First-principles data

Calculations on SmMoRuSi<sub>2</sub> [I-4m2] with DFT-PBEsol (remark: 4f moments left out) yield a site magnetic moment (max.) of 0.42 μB, a magnetization of 0.11 T, a magnitude of the spin polarization at the Fermi level of 11 % and an E(lowest non-FM order) − E(FM) of 8 meV per magnetic atom.

Calculations on MgNpRuO<sub>6</sub> [P321] with DFT-r2SCAN yield a calculated energy band gap of 0.1 eV.

With r2SCAN+rVV10, we obtain for a KTlBr<sub>4</sub>(021) slab [P2<sub>1</sub>2<sub>1</sub>2<sub>1</sub>] a γ<sub>surf</sub> of 0.2 J/m^2.

Calculations on FeGeS<sub>2</sub> [P2<sub>1</sub>/m] with r2SCAN+rVV10 yield a formation enthalpy of -0.3 eV atom⁻¹.

With r2SCAN+rVV10, we obtain for bismuth diselenide [C2/m] a formation enthalpy of -0.3 eV atom⁻¹.

Calculations on MgZnTe<sub>2</sub> [I-42d] with DFT-HSE06 yield a formation enthalpy of -0.8 eV atom⁻¹.

Calculations on SrPtZn<sub>4</sub> [P-6m2] with DFT-r2SCAN (remark: the crystal is unstable) yield an energy to release solid Zn of 0.10 eV per Zn atom.

Calculations on PdSi<sub>3</sub> [P31m] (treated as non-magnetic) with DFT-r2SCAN yield a calculated energy band gap of 0.0 eV.

Calculations on TeS<sub>7</sub> [P2<sub>1</sub>] (light: 450, lifetime: 1, gap: HSE06, bands: semilocal) with HSE06, with r2SCAN's spin-orbit correction yield a calculated absorber band gap in the cell of 2.52 eV.

With r2SCAN+rVV10, we obtain for SrGePN<sub>3</sub> [Pna2<sub>1</sub>] a calculated energy band gap of 2.2 eV.

With r2SCAN+rVV10, we obtain for CoHf<sub>2</sub>Se<sub>6</sub> [P-3m1] a mean atomic volume of 23 Å3/atom.

With PBEsol+DMFT at 600 K, we obtain for iron sesquioxide [C2/m] (double counting: following, bands: pbesol, kelvin: 600) a fractional character of one magnetic ion type at the poorer band-gap edge from DMFT of 41 %.

Calculations on L12 PdAu3 [Pm-3m] with DFT-r2SCAN yield a modulus of rigidity of 23 GPa and a Young modulus of 66 GPa.

Calculations on Ti2Co3RhIn2 [P42/mcm] with DFT-r2SCAN yield a modulus of rigidity of 81 GPa and a Young modulus of 208 GPa.

With r2SCAN+rVV10, we obtain for Co<sub>2</sub>SnBr<sub>6</sub> [I4mm] a mean atomic volume of 30 Å3/atom.

Calculations on LaCo<sub>2</sub>AlO<sub>5</sub> [Cc] with r2SCAN+U yield a magnetic moment of 0.0 μB/atom.

With r2SCAN+U, we obtain for Lu<sub>2</sub>MnVO<sub>6</sub> [P2<sub>1</sub>/c] a magnetic moment of 0.6 μB/atom.

Calculations on Li2B4O7 [I41cd] with DFT-r2SCAN yield a mean atomic volume of 9 Å3/atom. As measured, it has a volume of 8.89 Å³/atom (diffraction).

With the learned potential PET-OMATPES, at its own relaxed structure and not DFT's, we obtain for TiMo<sub>4</sub>Ga<sub>2</sub> [R-3m] an equilibrium volume predicted by a machine-learned interatomic potential of 15.33 Å3/atom, an E<sub>f</sub> (MLIP energies, MLIP-relaxed geometries) of 0.035 eV atom⁻¹ and a machine-learned force field energy above the hull of competing phases at MLFF-optimised geometries of 307 meV atom⁻¹.

With DFT-HSE06, we obtain for BaAcGe3 [I-42d] a mean atomic volume of 30 Å3/atom.

Calculations on ferric bromide [R-3c] with r2SCAN+U+rVV10 yield a mean atomic volume of 25 Å3/atom.

With HSE06 under pressure (with r2SCAN+rVV10's cells and pressures), we obtain for Cs<sub>2</sub>ErGaBr<sub>6</sub> [P2<sub>1</sub>/c] (remark: 4f levels left out) a HSE06 minimum direct gap deformation potential dE_g^dir/d ln V of 4.64 eV.

With r2SCAN+rVV10, we obtain for FeP<sub>3</sub>N<sub>6</sub> [P-1] a magnetic moment of 0.0 μB/atom.

With r2SCAN+rVV10, we obtain for Sc<sub>3</sub>Ni<sub>5</sub>Cu<sub>7</sub>Cd<sub>3</sub> [Amm2] a volumetric mass density of 7.65 g/cc, an E<sub>compound</sub> − E<sub>competing</sub> phases of 186 meV atom⁻¹, a cohesion energy of 3.99 eV atom⁻¹ and a DOS at the Fermi level of 0.58 per eV per atom.